Calculated properties

MEAM (force field) run on MnNi (space group Amm2) finished: cell volume per atom = 11.7 A^3/atom [experiment: MnNi (P4/mmm): volume 11.89 Å³/atom (diffraction)]